[HSEsol] RuTeSe (space group P2₁3, No. 198): theoretical Eg = 1.12 eV
[HSE06] La₆WO₁₂ (space group R3̄, No. 148): theoretical Eg = 4.56 eV
[HSE06] Mg₂TaN₃ (space group Cmc2₁, No. 36): theoretical Eg = 4.17 eV
[r2SCAN+rVV10] MnVTe₃ (space group R3̄, No. 148): theoretical Eg = 0.00 eV
[r2SCAN] Nb₄CoSi (space group P4/mcc, No. 124): theoretical Eg = 0.00 eV [experiment: band gap 0 eV (a metal, no gap)]
[r2SCANh] Ba3GaN3 (space group P63/m): theoretical Eg = 1.14 eV
[r2SCAN] Co₁₆CuSi₁₅ (space group Fm3̄m, No. 225): theoretical Eg = 0.00 eV
[HSE06] Cd₂PbAs₄ (space group Pnma, No. 62): theoretical Eg = 0.11 eV
[r2SCAN] Ca7AlRu16O48 (space group Cm): theoretical Eg = 0.29 eV
[DD-r2SCANH with spin-orbit coupling] Sr₂MgUO₆ (space group P2₁/c, No. 14): theoretical Eg = 4.80 eV
[r2SCAN] RuGe₄ (space group I4/mcm, No. 140): theoretical Eg = 0.00 eV
[HSE06] AgInSnSe4 (space group I-4): theoretical Eg = 1.56 eV [experiment: AgInSnSe4 (tetragonal): band gap 0.94 eV]
[HSE06] BaBrCl (space group P4/nmm, No. 129): theoretical Eg = 5.41 eV
[HSE06 with spin-orbit coupling] SbSiTe₃ (space group R3̄, No. 148): theoretical Eg = 0.67 eV [experiment: band gap 0.6 eV (powder, optical absorption edge)]
[HSE06] Zr₁₅TaO₃₂ (space group P1, No. 1): theoretical Eg = 1.09 eV
[r2SCAN] Y₈Sc₂₃VO₄₈ (space group P2, No. 3): theoretical Eg = 1.47 eV
[HSE06] BaGeTeO6 (space group P-6c2): theoretical Eg = 5.05 eV
[HSE06] ScOsP (space group P6̄2m, No. 189): theoretical Eg = 0.00 eV
[HSE06] PbNiF6 (space group R-3): theoretical Eg = 3.38 eV
[r2SCAN] PrIr₂Zn₄ (space group I4/mmm, No. 139) (remark: 4f levels left out): theoretical Eg = 0.00 eV
[r2SCAN+rVV10] PN9S (space group P21/c): theoretical Eg = 3.48 eV
[HSE06] NaBa₄Sb₃O₁₂ (space group Im3̄m, No. 229): theoretical Eg = 3.58 eV
[HSE06] CsTbZnSe₃ (space group Cmcm, No. 63) (remark: 4f levels left out): theoretical Eg = 3.08 eV
[HSE06] Ca2YNbO6 (space group P21/c): theoretical Eg = 5.04 eV
[HSE06] Li2Ga7 (space group Cm): theoretical Eg = 0.33 eV
[r2SCANh] AuIrTe₄ (space group P2/m, No. 10): theoretical Eg = 0.24 eV
[HSE06] AlSiSe₃ (space group P3̄1m, No. 162): theoretical Eg = 2.52 eV
[HSE06] AgIn₄GaSe₈ (space group P4̄2m, No. 111): theoretical Eg = 1.29 eV
[HSE06] ScIn₃S₆ (space group R3, No. 146): theoretical Eg = 2.31 eV
[HSE06] chalcopyrite CuInSe2 (space group I-42d): theoretical Eg = 0.83 eV [experiment: band gap 1.05 eV (optical absorption)]
[HSE06] ScSbSe₃ (space group R3m, No. 160): theoretical Eg = 1.27 eV
[r2SCAN] La₆P₂Se₃S (space group C2/m, No. 12): theoretical Eg = 0.00 eV